DFT results

DFT-HSE06 run on lanthanum cobalt nickel arsenide LaCoNiAs₂ (space group I4̄m2, No. 119) (remark: doubtful) finished: Hill shear modulus = 42.17 GPa, Young's modulus (Voigt–Reuss–Hill average) = 110.4 GPa, elastic tensor component C11 = 198.6 GPa, elastic tensor component C12 = 41.91 GPa, elastic tensor component C13 = 76.51 GPa, elastic tensor component C33 = 105.1 GPa
PBEsol+D3(BJ) run on NaBaBi intermetallic (space group F4̄3m, No. 216) finished: ΔEf = -0.7 eV per atom
DFT-HSE06 run on barium strontium calcium germanide BaSrCa₂Ge₂ (space group Pmn2₁, No. 31) finished: ΔEf = -0.6 eV per atom
PET-MAD-S 1.6 (machine-learned potential) run on cesium sodium phosphide CsNa₂P (space group R3̄m, No. 166) finished: lowest zone-center optical phonon frequency (negative if imaginary) = 39.83 cm-1
HSE12s run on Ti₄GaSn intermetallic (space group P6̄m2, No. 187), -4.5% equibiaxial strain in (112̄0) finished: density of states within about 0.2 eV of the Fermi energy = 0.608 states/eV per atom, strain energy = 65.78 meV atom⁻¹, mean in-plane normal stress in the tension-positive convention = -15.32 GPa
DFT-r2SCAN run on Ti₂CuPdAl₂ intermetallic (space group C2/m, No. 12), using the Zr₂CuPdAl₂ cell parameters finished: calculated band gap Eg = 0.0 eV
DFT-r2SCAN run on Zr2Co2Ag (space group Immm), +0.75% biaxial strain in the (001) plane finished: unit-cell edge length a = 4.294 Å, unit cell dimension b = 5.317 Å, c-axis length = 7.304 Å, ρ = 8.130 g/cm3, average nearest-neighbor distance = 2.454 Å, shortest Ag nearest-neighbour distance = 2.657 Å
DFT-PBEsol run on Ge₂Si₄V₂W (space group C222, No. 21) finished: V/N = 13 Å^3/atom
DFT-PBEsol run on GeO₁₀Si₃Sr₂ (space group P1̄, No. 2) finished: K0 = 126 GPa
DFT-r2SCAN run on Br₄Fr₂IP (space group I4mm, No. 107) finished: ΔEf = -1.2 eV per atom
MGGAC run on lithium zinc phosphate (space group I4̄, No. 82), +1% [100] uniaxial strain, lateral dimensions fixed finished: calculated band gap Eg = 5.3 eV
CHGNet 0.3.0 (machine-learned potential) run on β′-molybdenum trioxide (remark: doubtful) finished: V/N = 15 Å^3/atom; vs experiment: volume 13.34 Å³/atom (diffraction)
SCAN run on scandium gallium nitride Sc₃GaN (space group Pm3̄m, No. 221) finished: density of states within about 0.2 eV of the Fermi energy = 0.442 states/eV per atom
PET-OMat-S (machine-learned potential) run on InGa3P2As2 (space group Pm), on the lattice of InGa3P2Sb2 finished: lowest zone-center optical phonon frequency (negative if imaginary) = 51.91 cm-1
PET-OMat-S (machine-learned potential) run on scandium tungsten oxide ScWO₄ (space group Cmmm, No. 65) (remark: doubtful: it relaxed to a cell whose proportions differ from the given one's by over 8%) finished: K0 = 191 GPa
DFT (LDA) run on HfAg₂ intermetallic (space group P6/mmm, No. 191) finished: density of states within about 0.2 eV of the Fermi energy = 0.618 states/eV per atom, mean magnitude of the group velocity on the Fermi surface = 5.271 10⁵ m/s